Simulation summary

r²SCAN+rVV10 run on La₂CoSb₃ (P1̄, #2) finished: mean atomic volume = 28.6 Å³ per atom
r²SCAN+U run on Ni₂MnGeO₆ (R3, #146) finished: mean atomic volume = 9.6 Å³ per atom
r²SCAN+rVV10 run on CrFe₃As₃ (C2/m, #12) finished: mean atomic volume = 14.6 Å³ per atom
r²SCAN run on Sr₂Sc₂O₅ (Pnna, #52) finished: mean atomic volume = 14.0 Å³ per atom
r²SCAN run on Mo₄Ir₅Ge (Cmcm, #63) finished: mean atomic volume = 14.8 Å³ per atom
r²SCAN+U+rVV10 run on CuFe₂O₂F₄ (P4₂/mnm, #136) finished: mean atomic volume = 10.9 Å³ per atom
r²SCAN run on Sr5Sn2Ge (P4/mbm) finished: mean atomic volume = 36.3 Å³ per atom
r²SCAN run on ZnSiO₂ (Ima2, #46) finished: mean atomic volume = 29.6 Å³ per atom
r²SCAN run on Ba2Y2S5 (C2/m) finished: mean atomic volume = 30.0 Å³ per atom
r²SCAN+rVV10 run on Sc2SbS5 (P-1) finished: mean atomic volume = 23.4 Å³ per atom
r²SCAN run on MoTc₂Ni₃Si₃ (Pnma, #62) finished: mean atomic volume = 12.2 Å³ per atom
r²SCAN+rVV10 run on Ti₃AuSb₅ (P4/mmm, #123) finished: mean atomic volume = 22.3 Å³ per atom
r²SCAN run on ZnIn₂GeN₄ (R3m, #160) finished: mean atomic volume = 12.2 Å³ per atom
r²SCAN run on Sm₅Ni₃C (Cmcm, #63) finished: mean atomic volume = 21.8 Å³ per atom
r²SCAN+rVV10 run on bismuth tungstate (Fmm2, #42) finished: mean atomic volume = 13.6 Å³ per atom [expt.: Bi2WO6 (Pca21): volume = 13.55 Å³/atom (diffraction)]
r²SCAN run on PdSi₆ (Cmcm, #63) finished: mean atomic volume = 19.2 Å³ per atom
r²SCAN+U+rVV10 run on PbTiO₂ (C2/m, #12) finished: mean atomic volume = 16.4 Å³ per atom
r²SCAN run on FeCo₂Ga₄ (Cmmm, #65) finished: mean atomic volume = 13.1 Å³ per atom
r²SCAN+U run on Ca₂NiMoO₆ (Cmc2₁, #36) finished: mean atomic volume = 15.5 Å³ per atom
r²SCAN run on BeO (Fm-3m) finished: mean atomic volume = 5.9 Å³ per atom [expt.: BeO (P63mc): volume = 6.90 Å³/atom (diffraction)]
r²SCAN+rVV10 run on ZnAl2SnO5 (P-3) finished: mean atomic volume = 11.5 Å³ per atom
r²SCAN run on Ag₃Sn₆As (P2₁/m, #11) finished: mean atomic volume = 28.4 Å³ per atom
r²SCAN+rVV10 run on PtTi₂Te₄ (Cm, #8) finished: mean atomic volume = 26.2 Å³ per atom
r²SCAN run on LaCu₅Si (Cm, #8), ISPIN = 1 finished: mean atomic volume = 15.6 Å³ per atom